Calculated properties

When Al3CuPt in I4mm, tetragonal (constrained to the NiCuAl3 lattice) is calculated with GGA-PBEsol, the average nearest-neighbour interatomic distance is 2.547 Å and the average Pt-site bond length (13 nearest neighbors) is 2.717 Å. We ran GGA-PBEsol on Nb3Sb in Pm-3n (+0.8% biaxial strain in the (001) plane) and found that its volume is 18.1 Å3/atom. In experiments on unstrained Nb3Sb (Pm-3n), the volume is 18.19 Å³/atom (diffraction).